How well do first-principles methods describe pseudowollastonite-type SrGeO3?

### Volume
| source | value | notes |
|---|---|---|
| r²SCANh | 15.89 Å³/atom | calculated |
| DFT-HSE06 | 16.08 Å³/atom | calculated |
| r²SCAN0 | 15.76 Å³/atom | calculated |
| DFT-r2SCAN | 15.98 Å³/atom | calculated |
| r²SCAN+rVV10 | 15.75 Å³/atom | calculated |
| lab | 15.91 Å³/atom | 293 K, diffraction |

### Band gap
| source | value | notes |
|---|---|---|
| r²SCAN0 | 6.49 eV | calculated |
| QSGW with the vertex | 7.77 eV | calculated |
| GW (G₀W₀@r²SCAN) | 6.42 eV | calculated |
| G₀W₀@r²SCAN | 6.43 eV | calculated |
| r²SCANh | 5.07 eV | calculated |
| G0W0 with spin-orbit coupling | 6.43 eV | calculated |
| DD-RSH-CAM with spin-orbit coupling | 7.62 eV | calculated |
| DFT-r2SCAN | 4.13 eV | calculated |
| r²SCAN+rVV10 | 4.06 eV | calculated |
| DFT-HSE06 | 5.29 eV | calculated |
| lab | 5.2 eV | optical transmission |